Calculated properties

We ran hybrid DFT (HSE06) on O3 Pd1 Sr2 (space group Immm, No. 71) and found that its computed smallest direct band-gap energy Eg,dir is 2.36 eV and its density ρ is 6.08 g/cm³. Experimentally, it has a density of 6.06 g/cm³ (X-ray density, X-ray powder diffraction).
When Ag1 I6 Rb2 Rh1 (space group Fm3̄m, No. 225) is calculated with hybrid DFT (HSE06), the computed smallest direct band-gap energy Eg,dir is 0.62 eV.
We ran hybrid DFT (HSE06) on Cl5 Cs1 Sr2 (space group I4/mcm, No. 140) and found that its computed smallest direct band-gap energy Eg,dir is 6.82 eV.
We ran r2SCANh on BaAl2Te4 (space group P4/nbm) and found that its computed smallest direct band-gap energy Eg,dir is 2.55 eV and its density ρ is 4.64 g/cm³.
We ran DFT (PBEsol) on CsPbBr2Cl (space group Pnma) and found that its computed smallest direct band-gap energy Eg,dir is 1.96 eV. In experiments on CsPbBr2Cl (alloy, Pnma), the band gap is 2.59 eV.
We ran hybrid DFT (HSE06) on Rb1 S2 Sb1 (space group R3̄m, No. 166) and found that its computed smallest direct band-gap energy Eg,dir is 1.98 eV.
We ran hybrid DFT (HSE06) on H3 Na2 Pd1 (space group Cmmm, No. 65) and found that its computed smallest direct band-gap energy Eg,dir is 2.35 eV, its density ρ is 2.86 g/cm³ and its E_compound − E_competing phases is 19 meV atom⁻¹.
When Al1 F6 Li1 Na2 (space group Fm3̄m, No. 225) is calculated with DFT (PBE), the computed smallest direct band-gap energy Eg,dir is 6.57 eV.